DFT results

With vdW-DF-cx, we obtain for NaBa3S3Br [R3m] a formation energy per atom of -2.00 eV per atom.
Calculations on NaPdSb [F-43m] with r²SCAN yield a theoretical density of 6.32 g/cm^3, a decomposition energy ΔEd (compound minus competing phases) of 196 meV atom⁻¹, an E_coh per atom of 2.93 eV per atom and a DOS at EF of 0.55 per eV per atom.
With r2SCAN with spin-orbit coupling, by independent particles and with the shift to HSE06's gap, at 589 nm, we obtain for CsLuSn2O6 [Cmcm] (gap: HSE06, wavelength: 589, thickness: 500) a n(589 nm) with SOC (for ħω < direct Eg) of 1.74 and a birefringence Δn at 589 nm for a photon energy below the direct gap with spin-orbit coupling included of 0.106.
Calculations on KSr2IO6 [R-3] with r2SCAN, of the electrons alone, at long wavelengths yield a birefringence of 0.004 and a refractive index of 1.761.
With r²SCAN, we obtain for Zr4BSe3 [R3m] a net spin moment of 0.00 μB/atom.
With HSE06, we obtain for vanadium(V) oxide [Pmna] a computed Eg^dir of 3.35 eV. As measured, V2O5 (Pmmn) has a smallest direct gap of 2.3 eV (powder, diffuse reflectance).
Calculations on KBF4 [I-42m] with r²SCAN yield a modulus of elasticity in shear of 6.9 GPa and an E of 18.4 GPa.
With r²SCAN, we obtain for BeZrN2 [P63/mmc] a net spin moment of 0.00 μB/atom.
With vdW-DF3-opt2, we obtain for RhTeCl [C2/m] a theoretical density of 6.43 g/cm^3 and a decomposition energy ΔEd (compound minus competing phases) of -15 meV atom⁻¹.
Calculations on SrCa2Pt [Cmcm] with r²SCAN yield a ⟨σ_abs⟩/V over the 700–1350 nm band for a small sphere in H₂O of 7.5 μm² per μm³ and a ⟨σ_abs⟩/V over the 400–700 nm band for a small sphere in H₂O of 44.7 μm² per μm³.
Calculations on CuTeSCl [P21/c] with r2SCAN+rVV10 yield an effective hole mass mh* along the direction of largest mass of 5.84 m₀, a splitting between the top two valence bands at the VBM of 0.07 eV, a closest approach in energy of the next band to the lowest conduction band in the vicinity of the CBM of 0.00 eV, a minimum energy spacing between the highest and second-highest valence bands near the band edge of 0.00 eV, a minimum in-plane hole mass mh* of 2.26 m₀ and an in-plane hole effective mass anisotropy (max/min) of 1.2.
With r²SCAN, we obtain for PbSi5O12 [C2/m] a CBM effective mass of 0.50 m₀.
With PET-OMAD, Reuss's bound at 300 K (on a structure that the potential relaxed and DFT didn't), we obtain for BaBiO2I [Cmcm] a KR (300 K, MLIP) of 27 GPa.
Calculations on KAsS2 [P21/c] (no spin) with r2SCAN+rVV10 yield an atomic volume of 27.3 Å³ per atom.
Calculations on MnGeAs2 [I-42d] with r²SCAN yield a theoretical density of 4.91 g/cm^3, a decomposition energy ΔEd (compound minus competing phases) of 62 meV atom⁻¹ and an E_coh per atom of 3.40 eV per atom.
Calculations on Ba2HfPoO6 [C2/m] with PBEsol yield a net spin moment of 0.00 μB/atom.
Calculations on NaCaBS3 [P-6] with r2SCAN+rVV10 yield an atomic volume of 20.7 Å³ per atom.
With r²SCAN, we obtain for Pb2BrF3 [C2/m] a maximum zone-center phonon frequency without the nonanalytic correction of 387 cm-1, a dS/dΩ of the strongest Raman line within 120–400 cm⁻¹ of 36.5 10⁻⁹ per cm and steradian, a total Raman efficiency S_tot in the 120–400 cm⁻¹ window without LO lines of 151.5 10⁻⁹ per cm and steradian and an area of the most intense Raman band in the 120–400 cm⁻¹ range as a percentage of the full-spectrum area of 7 %.
Calculations on Sr2ZnO2Br2 [I4/mmm] with r2SCAN+rVV10 yield a splitting between the top two valence bands at the VBM of 1.53 eV, a closest approach in energy of the next band to the lowest conduction band in the vicinity of the CBM of 1.09 eV, a minimum energy spacing between the highest and second-highest valence bands near the band edge of 1.47 eV, an absolute CBM offset between spin channels of 0.00 eV, a magnitude of the exchange splitting of the valence band edge of 0.00 eV and a larger of the average electron and hole effective masses of 0.74 m₀.
With r2SCAN+rVV10 with independent particles and HSE06's gap, where absorption reaches 1 per μm, we obtain for NbOClF [C2] (gap: HSE06, wavelength: 459, thickness: 500) (remark: by direct transitions alone, 0.27 eV above the indirect gap) an optical absorption edge taken at α = 1 μm⁻¹ of 2.00 eV.
With r2SCAN, of the electrons alone, we obtain for Rb2CuRhBr6 [I4/m] a birefringence of 0.826 and a refractive index of 3.008.
Calculations on ErB2C2 [P4/mbm] with anisotropic Eliashberg theory in r2SCAN yield an anisotropic Migdal–Eliashberg critical temperature Tc calculated with r²SCAN of 3.2 K.
Calculations on NaLi2NbSe4 [C2] with DD-r2SCANH with spin-orbit coupling yield a difference between the lowest direct and fundamental band gaps (E_dir − Eg) in DD-r2SCANH of 0.06 eV.
With HSE06, we obtain for defect chalcopyrite HgAl2Te4 a computed E_gap of 1.96 eV.